{"formula": "CuInSiS₄", "sg": "I4̄, no. 82", "case": "(100) slab", "xc": "r2SCAN meta-GGA", "surface formation energy [J/m2]": 0.5}
{"formula": "NiPtGa intermetallic", "sg": "C2/m, no. 12", "xc": "r2SCAN meta-GGA", "density [g/cc]": 13.51, "formation energy ΔEcp relative to the most competing phases [meV per atom]": 13, "cohesive energy Ec [eV atom⁻¹]": 4.86, "density of states at the Fermi level [per eV per atom]": 0.39}
{"formula": "silver bismuth oxide (Ag₂BiO₃)", "sg": "Pnn2, no. 34", "xc": "r2SCAN meta-GGA", "ΔEf [eV atom⁻¹]": -0.6}
{"formula": "LiDy₂Ir₂ intermetallic", "sg": "Immm, no. 71", "case": "(112) slab", "xc": "RPA, on RPBE's structures", "CO adsorption energy (RPA) [eV]": -1.93}
{"formula": "ordered Hf₀.₅Ti₀.₅O₂", "sg": "P2/c, no. 13", "xc": "r²SCAN+U", "ΔEf [eV atom⁻¹]": -3.6, "measured": "HfTiO4 (orthorhombic alpha-PbO2 type, disordered, Pbcn): formation enthalpy -2034 kJ/mol, or -3.513 eV/atom (powder, 298 K, oxide-melt solution calorimetry with tabulated oxide enthalpies)"}
{"formula": "Ga2BiP", "sg": "I-42d", "case": "interstitial Mg", "xc": "r²SCAN+rVV10", "remark": "with one Ga atom pushed out of its site", "voltage for inserting one magnesium atom [V]": -0.66, "ΔV_rel(Mg_i) [Å³]": 25.3}
{"formula": "PtSbTe", "sg": "Pbca, no. 61", "xc": "r²SCAN+rVV10", "γ (most stable face and termination) [J/m2]": 0.37, "work function Φ for the most stable facet and termination [eV]": 4.65}
{"formula": "yttrium uranium oxide (Y₆UO₁₂)", "sg": "R3̄, no. 148", "xc": "HSE06 hybrid DFT", "calculated Eg [eV]": 3.8}
{"formula": "scandium oxide (ScO)", "sg": "Pmmn, no. 59", "xc": "r2SCAN meta-GGA", "density [g/cc]": 3.52, "formation energy ΔEcp relative to the most competing phases [meV per atom]": 76, "cohesive energy Ec [eV atom⁻¹]": 6.57, "density of states at the Fermi level [per eV per atom]": 0.21}
{"formula": "thallium lanthanum iodide (TlLa₂I₂)", "sg": "R3̄m, no. 166", "xc": "r²SCAN+rVV10", "density [g/cc]": 6.29, "formation energy ΔEcp relative to the most competing phases [meV per atom]": 38, "cohesive energy Ec [eV atom⁻¹]": 3.93, "density of states at the Fermi level [per eV per atom]": 0.49}
{"formula": "Cd3ZnSe4", "sg": "P-43m", "xc": "r2SCAN meta-GGA", "density [g/cc]": 5.49, "formation energy ΔEcp relative to the most competing phases [meV per atom]": 9, "cohesive energy Ec [eV atom⁻¹]": 2.63}
{"formula": "Hg8Cd15NbSe16S8", "sg": "P1", "xc": "r²SCAN+rVV10", "remark": "the magnetic order is undecided", "largest site-resolved magnetic moment [μ_B]": 1.08, "magnetization [T]": 0.02, "spin polarization ratio at the Fermi energy (absolute value) [%]": 14, "energy gain of the FM state over the most stable alternative spin configuration [meV per magnetic atom]": -1}